Cs2Co2ZnO4 (C2/c) | r²SCAN | net spin moment: 0.00 μB/atom
Zr2V3C2N3 (I4mm), keeping the Zr2Nb3C2N3 lattice | LDA | net spin moment: 0.02 μB/atom
Fe3Ga (P63/mmc), keeping the Ru3Ga lattice | GGA-PBE | net spin moment: 1.77 μB/atom
RhCo (P-6m2), (0001)-plane biaxial strain: +3%, cell clamped out of plane | MS2 | net spin moment: 1.31 μB/atom
CrPSe4, sheet, +6% biaxial strain in its plane | LDA | net spin moment: 0.50 μB/atom
Ru4RhCo3 (Pmm2), -1% (001) biaxial strain | GGA-PBEsol (remark: doubtful) | net spin moment: 0.28 μB/atom
CrNbCSi (R3m) | GGA-PBEsol | net spin moment: 0.10 μB/atom
rutile VO2 (P42/mnm) | AM05 | net spin moment: 0.32 μB/atom
CoPt3Ni2 (P2/m) | GGA-PBEsol | net spin moment: 0.71 μB/atom
Mg2VP2O9 (I4cm) | r²SCAN | net spin moment: 0.07 μB/atom
K2ReCl3Br3 (R3m), under +1.5% shear between [0001] and [1-100] | HSE06@PBE | net spin moment: 0.33 μB/atom
YRu3SnSi (P-6m2), +3.6% biaxial strain in the (0001) plane | GGA-PBE | net spin moment: 0.02 μB/atom
calcite-type VBO3, -0.5% (0001) biaxial strain | revPBE | net spin moment: 0.40 μB/atom [experiment: unstrained VBO3 (R-3c): saturation moment per atom 0.362 μB (single crystal, static magnetisation)]
Ge2MoCrTe6, ultrathin sheet, in-plane εxx = εyy = +2% | r²SCAN | net spin moment: 0.60 μB/atom
CuCo2 (C2/m) | GGA-PBEsol | net spin moment: 1.04 μB/atom
Li2MnSiO4 (Fmm2) | PBEsol+U | net spin moment: 0.00 μB/atom
K4CuNiF8 (P4/mmm) | PBE+U | net spin moment: 0.21 μB/atom
BiRuLa2O6 (R3), under an applied pressure of 5 GPa | vdW-DF-C09 | net spin moment: 0.10 μB/atom
BaFe2P2I2 (Immm), collinear AFM, moments changing sign from one (100) plane to the next | GGA-PBEsol | net spin moment: 0.00 μB/atom
CoPt (Pmma) | GGA-PBE | net spin moment: 1.15 μB/atom [experiment: CoPt (tetragonal, P4/mmm): saturation moment per atom 1.18 μB (low temperature)]
CrFePtPd (Pmm2), on the lattice of CrFePtNi | GGA-PBEsol | net spin moment: 0.00 μB/atom
Mg2CoMnO5 (Ima2) | PBE+U | net spin moment: 0.00 μB/atom
TaVO4 (Cmmm), ferromagnetic | GGA-PBE | net spin moment: 0.33 μB/atom
MnBr2 (P-3m1), keeping the CoBr2 lattice | LDA | net spin moment: 1.67 μB/atom